HfN in P63/mmc by DFT-PBEsol => volume per atom 11.4 Å^3/atom [lab value: HfN (Fm-3m): volume = 11.53 Å³/atom (diffraction)]
ordered ThAs0.5P0.5 in P4/mmm by PET-MAD-S 1.6 (machine-learned potential) => volume per atom 23.3 Å^3/atom
TaNb3N4Br4 in P3m1 by PBE+D3(BJ) => volume per atom 17.2 Å^3/atom
Ta2CN in Imm2 by DFT-PBEsol => volume per atom 11.0 Å^3/atom
InGaN2 in P-4m2 by GFN1-xTB (tight binding) => volume per atom 14.8 Å^3/atom
galena (PbS) in Fm-3m by DFT-PBE => volume per atom 26.9 Å^3/atom [lab value: volume = 26.06 Å³/atom (250 K, diffraction)]
WGeSi in I4mm by PET-MAD-S 1.6 (machine-learned potential) => volume per atom 14.2 Å^3/atom
K2TaNbO6 in Imm2 by PW91 => volume per atom 13.3 Å^3/atom